{"formula": "Mn₂NiLiF₇", "sg": "P-1, no. 2", "xc": "r2SCAN+U", "average volume per atom [Å^3/atom]": 11.6}
{"formula": "WCrRa₂O₆", "sg": "I4/mmm, no. 139", "xc": "r2SCAN+U", "enthalpy of formation [eV per atom]": -2.65}
{"formula": "PbCaTeO₆", "sg": "P4₂nm, no. 102", "xc": "DFT (r2SCAN)", "enthalpy of formation [eV per atom]": -1.58}
{"formula": "V2O5", "sg": "C2/m", "xc": "DFT (r2SCAN)", "calculated density [g/cm3]": 3.14, "energy above the convex hull of competing phases [meV per atom]": 31, "cohesive energy Ec [eV per atom]": 5.81, "experiment": "V2O5 (Pmmn): cohesive energy = 5.6292 eV per atom (0 K); V2O5 (orthorhombic, Pmmn): density = 3.35 g/cm³"}
{"formula": "RbBeF3", "sg": "P212121", "xc": "hybrid DFT (HSE06)", "computed Eg^dir [eV]": 9.13}
{"formula": "Pa2VO6", "sg": "C2/c", "xc": "r2SCAN+rVV10", "average volume per atom [Å^3/atom]": 12.3}
{"formula": "CuCs₂O₂", "sg": "Immm, no. 71", "xc": "r2SCAN+rVV10", "magnetization M [Bohr magnetons per atom]": 0.00}
{"formula": "ordered Ba₂Cd₀.₅Zn₀.₅P₂", "sg": "Cm, no. 8", "xc": "DD-RSH-CAM with spin-orbit coupling", "computed excess of the smallest direct bandgap over the fundamental bandgap at the DD-RSH-CAM level [eV]": 0.00}
{"formula": "TaLi₂NaTe₄", "sg": "P-42m, no. 111", "xc": "DFT (r2SCAN)", "enthalpy of formation [eV per atom]": -0.79}
{"formula": "AlScCO", "sg": "R-3m, no. 166", "xc": "r2SCAN+rVV10", "magnetization M [Bohr magnetons per atom]": 0.00}
{"formula": "VZrF₆", "sg": "Fm-3m, no. 225", "xc": "hybrid DFT (HSE06)", "average volume per atom [Å^3/atom]": 17.0, "experiment": "volume = 16.74 Å³/atom (diffraction)"}
{"formula": "HfVB4", "sg": "P6/mmm", "xc": "DFT (r2SCAN)", "enthalpy of formation [eV per atom]": -0.88}
{"formula": "MoKRb₂F₆", "sg": "Fm-3m, no. 225", "xc": "DFT (r2SCAN)", "calculated density [g/cm3]": 3.74, "energy above the convex hull of competing phases [meV per atom]": 10, "cohesive energy Ec [eV per atom]": 4.23, "experiment": "density = 3.92 g/cm³ (elpasolite, powder)"}
{"formula": "In₃Ho₅", "sg": "P6₃/mcm, no. 193", "xc": "DFT (r2SCAN)", "calculated density [g/cm3]": 8.52, "energy above the convex hull of competing phases [meV per atom]": 22, "total density of states (TDOS) at EF [per eV per atom]": 1.13}
{"formula": "Rb2CuMnCl6", "sg": "I4/mmm", "xc": "r2SCAN+U+rVV10", "maximum local magnetic moment [Bohr magnetons]": 4.28, "saturation magnetisation μ_0M_s [T]": 0.19, "absolute spin polarisation at the Fermi level [%]": 100, "min(E_non-FM) − EFM [meV per magnetic atom]": 12}
{"formula": "ZnLiCsS₂", "sg": "I-4m2, no. 119", "xc": "a fit to the RPA's screening (on r2SCAN's bands)", "inverse range of the dielectric screening [Å⁻¹]": 1.25}
{"formula": "LiSi₂N₃", "sg": "Cmc2₁, no. 36", "xc": "TASK", "computed TASK lowest direct band gap minus fundamental band gap [eV]": 0.47}
{"formula": "ErRbS₂", "sg": "R-3m, no. 166", "xc": "r2SCAN+rVV10", "calculated density [g/cm3]": 4.99, "energy above the convex hull of competing phases [meV per atom]": -111}
{"formula": "MgLa₂N", "sg": "Cmcm, no. 63", "xc": "DFT (r2SCAN)", "calculated density [g/cm3]": 5.21, "cohesive energy Ec [eV per atom]": 4.40, "total density of states (TDOS) at EF [per eV per atom]": 0.59}
{"formula": "CsTl4I5", "sg": "Cmcm", "xc": "r2SCAN+rVV10", "magnetization M [Bohr magnetons per atom]": 0.00}
{"formula": "PaNiIn", "sg": "F-43m", "xc": "hybrid DFT (HSE06)", "computed Eg^dir [eV]": 0.55}
{"formula": "SnZrSe₃", "sg": "R-3, no. 148", "xc": "r2SCAN+rVV10", "enthalpy of formation [eV per atom]": -1.04}
{"formula": "RbY2H7", "sg": "Cmmm", "xc": "DFT-PBE", "enthalpy of formation [eV per atom]": -0.38}
{"formula": "Re₂CaB₂", "sg": "I4/mmm, no. 139", "xc": "DFT-PBE", "magnetization M [Bohr magnetons per atom]": 0.00}